First-principles data

compound; symmetry; system; expt.; functional; remark; result
wolframite-type gallium tantalate; -; Bi-on-Ta substitution, 1 in 8; undoped GaTaO4 (P2/c): band gap 4.61 eV (powder, diffuse reflectance); hybrid DFT (HSE06); -; "calculated largest gap near E_F 3.751 eV; calculated electronic gap between occupied and empty levels 3.751 eV"
MoPt5Cu4; P4/mmm; (110) slab, 5.8 Å film; -; DFT (r2SCAN); -; γ_surf 2.19 J/m^2
Mg2AgGaS4; I-42m; -; -; DFT (r2SCAN); -; effective mass of electrons 0.24 m_0
perovskite yttrium orthoferrite; -; (001) slab, 5.1 Å film; -; DFT (r2SCAN); -; γ_surf 1.51 J/m^2
Co2Ni; I4/mmm; (110) slab, 5.2 Å film; -; DFT-PBEsol; -; "near-Fermi-level density of states (DOS, window half-width ≈ 0.2 eV) 1.486 states/eV per atom; near-E_F spin polarization -80.59 %; largest on-site spin moment 1.942 μ_B"
CdZn3S2Se2; Cm; (010) slab, 5.9 Å film; -; DFT-PBEsol; -; E_vac − E_CBM 3.82 eV
La3ZnN; R-3c; O-on-N substitution, 1 in 6; -; hybrid DFT (HSE06); doubtful: it includes the strain energy of another functional's geometry; substitutional energy -2.82 eV
ScZr4Co5; P4/mmm; -; -; DFT-PBEsol; -; "isotropic aggregate V_S 2.425 km/s; elastic-constant Debye temperature T_D 326.0 K"
CoTi2S4; C2/m; (010) surface, 6.6 Å film; -; DFT-PBEsol; -; γ_surf 1.02 J/m^2
BaPb4TeS4; Imm2; -; -; DFT-PBEsol; -; formation energy per atom -0.81 eV/atom
MgBi2O6; P42/mnm; -; -; DFT (r2SCAN); -; calculated electronic gap between occupied and empty levels 0.102 eV
ScTi2VO6; R3; neutral Ti-on-Sc antisite, 40-atom cell; -; DFT (r2SCAN); doubtful; "near-Fermi-level density of states (DOS, window half-width ≈ 0.4 eV) 0.312 states/eV per atom; near-E_F spin polarization -59.52 %; total magnetic moment per cell 7 μ_B; largest on-site spin moment 2.104 μ_B"
TaPt7; C2/m; -; -; TM; -; near-Fermi-level density of states (DOS, window half-width ≈ 0.4 eV) 0.788 states/eV per atom
HfSnPtS6; -; Al-on-Pt substitution in a sheet, 1 in 4; -; N12; doubtful: it includes the strain energy of another functional's geometry; substitutional energy -0.59 eV
LaSmN2; P4/mmm; -; -; hybrid DFT (HSE06); doubtful: the run may have ended in a false, metastable or unconverged electronic or spin state; volume 17.5 Å^3/atom
AuGa2; -; (111) thin film, about 10 Å thick, with In for the outermost Ga; -; DFT (LDA); -; near-Fermi-level density of states (DOS, window half-width ≈ 0.2 eV) 0.442 states/eV per atom